DFT results

formula  space group  system  theory  remark  result  measured
γ-nickel  -  -  WC  -  mean density of states in a window of roughly ±0.2 eV centred on E<sub>F</sub> 1.601 states/eV per atom; mean Fermi velocity ⟨v<sub>F</sub>⟩ 2.928 10⁵ m/s; spin polarization ratio near the Fermi energy -78.43 %; largest local spin magnetic moment μ<sub>spin</sub> 0.672 μ_B  ordered moment = 0.6 μB (fcc, for Ni, 0 K, neutron diffraction)
NaCl  F-43m  -  DFT (r2SCAN)  doubtful: it includes the strain energy of another functional's geometry  energy difference ΔE vs. the rock salt (B1) structure 113.2 meV per atom  -
monoclinic ordered Hf<sub>0.25</sub>Ti<sub>0.75</sub>O<sub>2</sub>  No. 12  ε_[001] = +1.6%, uniaxial  DFT (PBE)  doubtful  harmonic mean of the directional hole effective masses 3.676 m_e  -
monoclinic ordered In<sub>0.5</sub>Al<sub>0.5</sub>N  No. 8  -  PBE+D3  -  harmonic mean of the directional hole effective masses 0.476 m_e  -
MgZn3Se4  P3m1  +4.5% biaxial strain in the (0001) plane, other dimensions held  DFT (PBE)  -  strain energy 32.31 meV per atom; average in-plane stress (tensile positive) 4.670 GPa  -
monoclinic ordered W<sub>0.5</sub>Mo<sub>0.5</sub>Ge<sub>0.5</sub>Si<sub>1.5</sub>  No. 8  +2% biaxial strain parallel to (001)  DFT (LDA)  -  mean density of states in a window of roughly ±0.2 eV centred on E<sub>F</sub> 0.147 states/eV per atom  -
Mo<sub>3</sub>S<sub>4</sub>Se<sub>2</sub>  -  isolated sheet  hybrid DFT (HSE06)  -  ionisation energy 6.1 eV  -
cubic ordered Ba<sub>0.5</sub>Sr<sub>0.5</sub>TiO<sub>3</sub>  No. 225  -2.4% biaxial strain parallel to (001)  DFT (PBEsol)  -  volume per atom 12 A^3/atom  -
orthorhombic ordered Zr<sub>0.25</sub>Ti<sub>0.75</sub>O<sub>2</sub>  No. 21  -2.4% biaxial strain parallel to (100)  PET-OMat-S (machine-learned potential)  -  strain energy 8.996 meV per atom; average in-plane stress (tensile positive) -4.876 GPa  -
willemite-II trisilicon tetranitride  -  ε_[001] = +0.8%, uniaxial  DFT (PBE)  doubtful  harmonic mean of the directional hole effective masses 1.371 m_e  -
double perovskite ScBa2TaO6  Fm-3m  P4/mmm order with 100% unlike pairs  DFT (PBEsol)  -  theoretical bandgap energy 3.1 eV  ScBa2TaO6 (Fm-3m): band gap = 4.66 eV (powder, diffuse reflectance)
TaNb2N3  P-6m2  -  DFT (r2SCAN)  -  volume per atom 11 A^3/atom  -